Calculated properties

crystal  space group  system  functional  calculated minimum direct energy gap [eV]  measured
rocksalt SrTe  -  -  PBE0@PBE  4.025  smallest direct gap = 3.6 eV (optical spectroscopy)
orthorhombic MgSiO$_{3}$ perovskite  -  2.5 GPa  DFT-r2SCAN  7.151  MgSiO3 (enstatite, Pbca) at ambient pressure: band gap = 8.8 eV (300 K, normal-incidence specular reflectance)
trigonal ordered WS$_{0.25}$Se$_{1.75}$  P3m1  +1.6% biaxial strain parallel to (0001)  GFN1-xTB (tight binding)  1.164  -
CaPbSn2O6  I-42m  -  PBE+D3  1.609  -
orthorhombic ordered W$_{0.75}$Mo$_{0.25}$S$_{2}$  Imm2  -1% uniaxial deformation along [100]  GFN1-xTB (tight binding)  1.849  W0.75Mo0.25S2 (alloy, P63/mmc): optical gap = 1.9 eV (1 layer, reflectance contrast at room temperature)
ZrSi6C7  I-4m2  -  GFN1-xTB (tight binding)  0.876  -
hexagonal InScO$_{3}$  P6$_{3}$/mmc  -  PBE0  4.473  -
hexagonal ordered Sn$_{0.5}$Si$_{0.5}$O$_{2}$  P6$_{3}$mc  using the SiGeO$_{4}$ cell parameters  rSCAN  4.861  -